Calculated properties

We ran DFT-HSE06 on AgTi$_{2}$ [I4/mmm, No. 139] and found that its volume is 17.1 Å³/atom. As measured, ZnSe (F-43m) has a static permittivity of 9.12 (300 K). We ran DFT (LDA) on ZnSe and found that its static permittivity is 10.1. Measurements on TiCaO3 (Pm-3m) find a = 3.85 Å (cubic perovskite, pseudocubic). When cubic TiCaO$_{3}$ [Pm$\bar{3}$m, No. 221] is calculated with BEEF-vdW, the lattice constant a is 3.895 Å. We ran DD-RSH-CAM with spin-orbit coupling on Zn$_{2}$MoO$_{7}$Se [P2$_{1}$, No. 4] (r²SCAN-relaxed geometry) and found that its calculated least direct gap is 6.91 eV.